Simulation summary

1. TiTa2Fe2CoAs3 in Imm2: DFT-r2SCAN bulk modulus B 199 GPa
2. natisite-type Na2TiGeO5: DFT-r2SCAN bulk modulus B 94 GPa
3. Ba2LuH3O2 in Cccm: an estimate of Ce³⁺'s light (r²SCAN+U ΔSCF and a learned potential's force constants) estimated ΔE_Stokes(Ce³⁺) 0.33 eV, estimated FWHM of each of the two Ce³⁺ emission bands at 300 K 286 meV
4. SrCa2Pb4S7 in C2/m: DD-RSH-CAM with spin-orbit coupling calculated electronic band gap 2.13 eV
5. TaNb2SnC2(0001) surface in P6_3/mmc: DFT-r2SCAN electron work function 4.81 eV
6. Pb3Bi4Te6 in R-3m: r²SCAN+rVV10 calculated density 8.20 g/cm³, formation energy with respect to competing phases 8 meV per atom, cohesive energy per atom 2.96 eV atom⁻¹, Fermi-level density of states 0.02 per eV per atom
7. Ni3InGa3(0001) surface in P-3m1, treated as non-magnetic: DFT-r2SCAN electron work function 4.31 eV
8. La2Ni2Ir(010) surface in Cmce, treated as non-magnetic: DFT-r2SCAN E_surf 0.87 J m⁻²